First-principles data

BiNbO₄ (No. 15) by HSE06 => computed minimum vertical gap between the valence and conduction bands 3.81 eV [expt.: BiNbO4 (P-1): optical gap 3.36 eV (at an unstated temperature, by diffuse reflectance, on a polycrystal)]
LaAlN₂ (No. 19) by r2SCAN => calculated density 5.48 g cm⁻³, cohesive energy (E_coh) 5.79 eV/atom
ThSi2-type BaGe₂ (No. 141), spin-orbit: if heavy by r2SCAN => Allen-Dynes logarithmic average frequency ωln (r2SCAN, any SOC correction included) 10.3 meV, intrinsic London penetration depth from r²SCAN, with any correction for spin-orbit coupling 98 nm, intrinsic coherence length ξ0 (r²SCAN, SOC-corrected where applicable) 66 nm, r2SCAN Fermi-surface spread of the superconducting gap Δk, including any spin-orbit correction 31 %, λep⟨(ħω)²⟩ in r²SCAN, including any correction for spin–orbit coupling 127 meV²
ScPtAl (No. 62) by r2SCAN => ρph(300 K) along the best-conducting direction (r2SCAN) 24.87 μΩ cm, ratio of the largest to the smallest principal resistivity calculated with r2SCAN 2.23, r2SCAN electron-phonon resistivity at 77 K in the Ziman approximation 5.07 μΩ cm, temperature coefficient of the phonon-limited resistivity at room temperature 0.365 % per K, electron transport lifetime τtr at room temperature (Drude model, r2SCAN) 11.6 fs, unscreened plasma frequency ωp from the r²SCAN functional 3.71 eV
Cu₆HfTaTe₇I (No. 160), temperature: 300 by r2SCAN => c-axis κ_lat at room temperature from first-principles Boltzmann transport (r²SCAN) 0.98 W/mK
Sc2RhIr (P4/mmm), (101) surface by PBEsol => specific surface energy 2.15 J/m2
PdPtS2 (Pmmm), temperature: 300, mass of: S, mass: 79.0 by Boltzmann equation in the hybrid HSE06, with S's mass set to 79 => relative coherence contribution to the lattice thermal conductivity at room temperature (BTE, HSE06, mass of one element modified) 0.00 %, four-phonon scattering fraction for heat-carrying phonons at room temperature (BTE, HSE06, one element's mass changed) 6.0 %, κL-weighted median phonon MFP at room temperature (HSE06 BTE, one element's atomic mass modified) 156.6 nm, a-axis lattice thermal conductivity at room temperature (BTE, HSE06, atomic mass of one element modified) 41.41 W/mK, BTE-calculated LTC along the b axis at room temperature using the HSE06 hybrid functional with one element assigned a different mass 59.17 W/mK, HSE06 phonon thermal conductivity in the c direction at room temperature from the Boltzmann transport equation with the mass of one atomic species changed 35.41 W/mK
RbCuS (No. 194) by HSE06 => computed energy band gap 1.52 eV
SrWON₂ (No. 38) by rev-vdW-DF2 => atomic volume 13.1 A^3/atom
MgMnTeO₆ (No. 149) by HSE06 => atomic volume 10.7 A^3/atom
pyrochlore Pb₂Ta₂O₇, (311)-oriented surface by r2SCAN => specific surface energy 0.70 J/m2
CuBe₂CoO₄ (No. 164), temperature: 300, mass of: Co, mass: 27.0 by Boltzmann equation in r2SCAN+U, with Co's mass set to 27 => average lattice thermal conductivity at room temperature (BTE, r2SCAN+U) with the atomic mass of one element changed 128.16 W/mK, lattice thermal conductivity along the most conductive direction at room temperature from the Boltzmann transport equation (r2SCAN+U, atomic mass of one element changed) 161.09 W/mK, smallest principal value of the lattice thermal conductivity tensor at room temperature from the Boltzmann transport equation with r²SCAN+U and a modified mass for one element 62.30 W/mK, ratio of κph in the most conductive direction to that in the least conductive at room temperature with one element assigned a different mass (BTE, r2SCAN with Hubbard U) 2.59, average κL without isotope scattering at room temperature (r2SCAN+U BTE, one element's mass changed) 131.36 W/mK, average phonon linewidth-to-frequency ratio at room temperature from the r2SCAN+U Boltzmann transport equation with the mass of one element modified 0.62 %
TlScTe₂ (No. 194), temperature: 300 by Boltzmann equation in PET-MAD, on a structure that the potential relaxed and DFT didn't => wave-like tunneling fraction of κL at room temperature from the Boltzmann transport equation with a machine learning potential 5.83 %, 4-phonon scattering normalised by total scattering for heat-transporting modes at room temperature (phonon Boltzmann equation, MLFF) 20.1 %, phonon mean free path at which the normalized cumulative κL reaches 0.5 (BTE with an MLFF, T = 300 K) 14.9 nm, κph(300 K) along a from Boltzmann transport with a machine-learned force field 1.36 W/mK, lattice thermal conductivity along the b axis at room temperature from the Boltzmann transport equation with a machine-learning potential 1.36 W/mK, lattice thermal conductivity along the c axis at room temperature (BTE, MLIP) 0.65 W/mK
ScTi₃S₄ (No. 187) by r2SCAN => E_form -1.71 eV/atom
zinc-blende CuCl (F-43m) by Meep, on r2SCAN with the gap of HSE06 => extinction ratio of the wire grid at 193 nm 17.3 dB, TM transmittance of the wire-grid polarizer at 193 nm 38 %
Si₄BC₄P (No. 160) by r2SCAN+rVV10 => calculated density 3.15 g cm⁻³, energy above the convex hull of competing phases 60 meV/atom, cohesive energy (E_coh) 6.29 eV/atom
TmCrS₃ (No. 182) by r2SCAN (remark: 4f moments left out) => magnetic moment per atom 0.00 Bohr magnetons per atom
WRuOs (Cmcm) by time-dependent r2SCAN => energy loss at the strongest EEL peak by time-dependent density functional theory 28.7 eV
Sc4TiO8 (Amm2) by r2SCAN => B0 153 GPa
KAsP2O7 (P-1), no spin by r2SCAN => calculated density 2.68 g cm⁻³, cohesive energy (E_coh) 4.83 eV/atom
BaFe₄P₁₂ (No. 204) by r2SCAN => atomic volume 14.4 A^3/atom
Mg2Ti3O8 (P-1) by PBE0 => computed energy band gap 5.35 eV
MgZnTiGeN₄ (No. 82), (103)-oriented surface by r2SCAN (remark: may be polar) => specific surface energy 2.32 J/m2
Cs₈NaYZr₃As₈ (No. 16) by r2SCAN => E_form -0.88 eV/atom